DFT results

Formula	Space group	Case	Theory	Remark	Result	measured
tetragonal cesium chromium telluride (Cs₄CrTe₄)	#121	(110) surface, 15.9 Å film	BEEF-vdW	-	largest spin moment on one atom 2.389 μB	-
monoclinic Al₁₀Ga₂SiAs₅Sb₆	#8	close pair	r2SCAN meta-GGA	-	calculated widest gap near the Fermi level 0.708 eV; calculated gap between filled and empty levels 0.000 eV	-
orthorhombic gallium aluminum arsenide (Ga₃Al₄As₇)	#44	neutral arsenic on the aluminum site (As_Al) (site 1 of 2), 28-atom cell, from the pure elements	DFT (PBEsol)	-	formation energy 2.22 eV	-
orthorhombic cesium bismuth fluoride (CsBi₂F₇)	#65	(100) surface, 14.5 Å film	DFT (PBEsol)	-	surface energy 0.25 J/m2	-
zincblende cadmium sulfide	-	tellurium-for-sulfur substitution (Te_S), 1 in 16	BEEF-vdW	-	calculated widest gap near the Fermi level 0.965 eV; calculated gap between filled and empty levels 0.965 eV	undoped CdS (cubic, F-43m): band gap = 2.41 eV
cubic Pt₇Cu intermetallic	#225	aluminum-for-copper substitution (Al_Cu), 1 in 4	r2SCAN+SOC	doubtful	substitution energy -2.29 eV	-
triclinic CuAg₂AsO₄	#1	-	TPSSh	-	calculated widest gap near the Fermi level 0.768 eV; calculated gap between filled and empty levels 0.768 eV	-
tetragonal BaCoGa₆ intermetallic	#123	-	WC	-	density of states within about 0.4 eV of the Fermi level 0.517 states/eV per atom	-
tetragonal indium selenide (In₂Se₅)	#87	-	DFT (PBEsol)	-	bulk modulus 24 GPa	-
monoclinic copper iridium sulfide (CuIrS₂)	#11	titanium-for-iridium substitution (Ti_Ir), 1 in 8	SevenNet-0 (machine-learned potential)	-	substitution energy -2.40 eV	-
Ga3PAsSb	P21	-	HSE06 hybrid DFT	-	calculated widest gap near the Fermi level 1.030 eV; calculated gap between filled and empty levels 1.030 eV	-
Au2Ag7	P-31m	-	HISS	-	volume 17.6 Å³/atom	-
rhombohedral ordered Ba₀.₅Sr₀.₅Te(112̄0) surface	#160	11.7 Å film	DFT (PBEsol)	-	ionization potential 4.10 eV	-
monoclinic barium pyrovanadate(110) surface	#12	12.3 Å film	HSE06 hybrid DFT	-	calculated band gap 5.10 eV	bulk Ba2V2O7 (P-1): band gap = 3.09 eV (powder, UV-visible absorption edge)
monoclinic Co₅Al₆ intermetallic	#12	nickel-for-cobalt substitution (Ni_Co) (14-fold site), 1 in 15	HSE06 hybrid DFT	-	substitution energy -0.37 eV	-
rhombohedral Pt₂AgCu₄ intermetallic	#160	(112̄0) surface, 4.0 Å film	HSE06 hybrid DFT	-	density of states within about 0.2 eV of the Fermi level 0.417 states/eV per atom	-
orthorhombic tantalum iron silicide (TaFeSi)	#62	-	r2SCAN meta-GGA	-	density of states within about 0.4 eV of the Fermi level 0.638 states/eV per atom	-
InAl6P4As3	R3m	neutral H interstitial, 42-atom cell, from the pure elements	DFT-LDA	doubtful: it includes the strain energy of another functional's geometry	formation energy 1.47 eV	-
monoclinic tin zirconium selenide (Sn₂Zr₃Se₈)	#12	-	PET-OMAD-S (machine-learned potential)	-	bulk modulus 43 GPa	-
Mn2Co5Ni	Cmmm	Cu substituting for Mn, 1 in 8	DFT (PBEsol)	doubtful	lattice constant a 6.938 Å; lattice constant b 6.923 Å; lattice constant c 3.459 Å; mean distance from the doped site to its 12 nearest neighbours 2.465 Å; change in volume per atom 1.453 %	-
orthorhombic RuRhAl₁₂ intermetallic	#38	neutral aluminum vacancy (V_Al) (next to 9 Al and 2 Ru), 28-atom cell, from the pure elements	DFT (PBEsol)	-	formation energy 1.03 eV	-
WC-type MoN	P-6m2	Sb substituting for Mo, 25% Sb	PBEsol+DMFT	-	largest lasting moment of a d shell in the paramagnet 0.105 μB; largest instantaneous moment of a d shell 1.691 μB	-
Pb2SeTe	Pmmn	(100) surface, 8.8 Å film	DFT (PBEsol)	-	electron affinity 3.89 eV	-
trigonal NaRbTeBr₆	#149	-	DFT (PBEsol)	-	volume 38.2 Å³/atom	-